DFT (PBEsol) gives zinc-blende HgTe (+2.4% uniaxial strain along [001], other dimensions held) (remark: without LO-TO splitting) a highest zone-center phonon frequency of 105 cm-1. Measurements on HgTe (zinc blende, F-43m) find a highest zone-centre phonon of 116 cm⁻¹ (film, 1.5 K, resonant Raman scattering). DFT (PBE) predicts that tetragonal RbCuTe [P4/nmm] has a lattice constant a of 4.722 Å, a lattice constant c of 8.150 Å, a density of 5.056 g/cm³, a mean distance to the nearest neighbour of 3.027 Å, a shortest distance from Cu to its first shell of neighbours of 2.754 Å and a longest distance from Cu to its first shell of neighbours of 2.754 Å. r2SCAN meta-GGA predicts that orthorhombic KScZr2O6 [Amm2] has a computed band gap of 3.88 eV. r2SCAN meta-GGA gives rock-salt SnP [Fm-3m] a volume of 21.4 Å³/atom. PET-MAD-S 1.6 (machine-learned potential) predicts that monoclinic Sc4AlInN6 [C2/m] has a formation energy of -1.66 eV/atom. DFT (PBEsol) gives InBPAs [R3m] a lattice constant a of 3.740 Å, a lattice constant c of 19.01 Å, a density of 5.008 g/cm³ and a mean distance to the nearest neighbour of 2.141 Å. DFT-LDA gives cubic K3Sb [Fm-3m] (at 2 GPa) a lattice constant a of 7.899 Å, a density of 3.222 g/cm³ and a mean distance to the nearest neighbour of 3.420 Å. When K3Sb (hexagonal, P63/mmc) at ambient pressure is measured, the density is 2.35 g/cm³ (calculated density). PW91 predicts that orthorhombic Ta3TiC4 [Pmmm] (+1.5% uniaxial strain along [010]) (remark: doubtful: the k-mesh, or the interpolation on it, may be too coarse) has a density of states within about 0.2 eV of the Fermi level of 0.339 states/eV per atom.